First-principles data

According to HSE12s, Cu3In2GaSe6 in C2 has a calculated largest spacing between adjacent energy levels near the Fermi level of 1.200 eV and a calculated gap between the highest occupied and lowest unoccupied levels of 1.200 eV.

According to HSE06, neutral Se(i) in ordered WSe1.5Te0.5 in #187 (48-atom host supercell) has a calculated largest spacing between adjacent energy levels near the Fermi level of 0.915 eV and a calculated gap between the highest occupied and lowest unoccupied levels of 0.915 eV.

Experiment gives Hf3N4 (I-43d) a band gap of 1.8 eV (at an unstated temperature, by x-ray absorption and emission). According to HISS, cubic Hf3N4 in #220 has a calculated largest spacing between adjacent energy levels near the Fermi level of 2.445 eV and a calculated gap between the highest occupied and lowest unoccupied levels of 2.445 eV.

At the HSE06 level, Ge substituting for As (site 1 of 4) in Ga7BAs4Sb4 in P1 (1 in 8) shows a calculated largest spacing between adjacent energy levels near the Fermi level of 0.343 eV and a calculated gap between the highest occupied and lowest unoccupied levels of 0.000 eV.

At the TPSS level, Ba substituting for Cs in Cs2NaInH6 in Fm-3m (1 in 8) shows a calculated largest spacing between adjacent energy levels near the Fermi level of 1.617 eV and a calculated gap between the highest occupied and lowest unoccupied levels of 0.000 eV.

According to HSE06, neutral Va(Se) (site 4 of 5) in Pb2Se5 in #1 (35-atom host supercell) has a calculated largest spacing between adjacent energy levels near the Fermi level of 1.058 eV and a calculated gap between the highest occupied and lowest unoccupied levels of 1.058 eV.

At the HSE06 level, Cu substituting for W in scheelite SrWO4 in I41/a (1 in 8) shows a calculated largest spacing between adjacent energy levels near the Fermi level of 2.507 eV, a calculated gap between the highest occupied and lowest unoccupied levels of 2.507 eV, a net spin magnetization integrated over the cell of 5 μB and a largest local spin magnetic moment μ_spin of 0.908 μB.

Measurements on undoped SiO2 (quartz, P3121) find a band gap of 9.0 eV (approximate). At the LDA level, Nb substituting for Si in α-cristobalite SiO2 in P41212 (25% Nb) (remark: doubtful: the cells may differ in a second way, such as a distortion that only some of them made, so their differences needn't come from the stated change) shows a calculated largest spacing between adjacent energy levels near the Fermi level of 3.124 eV and a calculated gap between the highest occupied and lowest unoccupied levels of 0.361 eV.